CeB6 (Pm-3m, No. 221), uniaxial [111] strain of +1%, laterally clamped; SevenNet-l3i5 (machine-learned potential); lowest optical phonon frequency at Γ (imaginary shown as negative) 136.1 cm⁻¹
Ba2ZrPbO6 (I4/m, No. 87); MACE-MPA-0 (machine-learned potential); formation enthalpy -2.63 eV per atom
hexagonal ZnTiO3; DFT (LDA); lowest optical phonon frequency at Γ (imaginary shown as negative) 143.9 cm⁻¹; ⟨ε∞⟩ 5.948; static refractive index n(0) averaged over directions 2.439; refractive index difference ne − no -0.237
NbMo5N6 (C2/m, No. 12); DFT (r2SCAN); near-Fermi-level density of states (DOS, window half-width ≈ 0.4 eV) 0.425 states/eV per atom
Na6CoSi2O8 (P-1, No. 2); PBE+U; volume 13.6 Å³/atom
CoNiIn2 (P4/mmm, No. 123), (001)-plane biaxial strain: -2.4%; MACE-MPA-0 (machine-learned potential); volume 15.2 Å³/atom
PbGe2C (R3m, No. 160), (11-20)-plane biaxial strain: +1.6%; DFT-PBEsol; volume 21.1 Å³/atom
nordenskiöldine (CaB2SnO6); LAK; volume 11.1 Å³/atom; vs observed: volume = 10.96 Å³/atom (diffraction)
Cd3HgSe2Te2 (Pmm2), -1% biaxial strain in the (001) plane; MACE-MPA-0 (machine-learned potential); volume 33.4 Å³/atom
SrPbTi2O6 (P4/mmm, No. 123); HSE03; computed VBM–CBM gap 2.45 eV; vs observed: Pb0.5Sr0.5TiO3 (alloy): optical gap = 3.55 eV (film)
BaNi2AsSb (I4mm); MACE-MPA-0 (machine-learned potential) (remark: without LO-TO splitting); ω_max(Γ) 196 cm⁻¹
PtAuSn2 (P-3m1); PET-OMat-S (machine-learned potential); volume 22.2 Å³/atom
Mn (Fm-3m, No. 225); PBE+rVV10L (remark: doubtful); elastic tensor component C44 174.6 GPa; isotropic Poisson ratio (VRH) 0.308; longitudinal sound speed in the polycrystalline material 7.332 km s⁻¹; polycrystalline shear wave velocity 3.865 km s⁻¹; elastic Debye temperature θD 585.8 K; vs observed: Mn (A12, I-43m): longitudinal speed of sound = 5560 m/s, transverse speed of sound = 3280 m/s, or 3.28 km/s; Mn (I-43m): Poisson's ratio = 0.24 (polycrystal, derived from measured elastic moduli); Mn (phase not stated): Debye temperature = 410 K (low temperature limit)
In3Ga4As3Sb4 (R3m, No. 160); DFT (LDA); computed VBM–CBM gap 0.00 eV
Cd2AsH (P4/mmm, No. 123); DFT (r2SCAN); bulk modulus B0 68 GPa
Rb5PI2 (P4/mmm); PBE+D3; volume 53.8 Å³/atom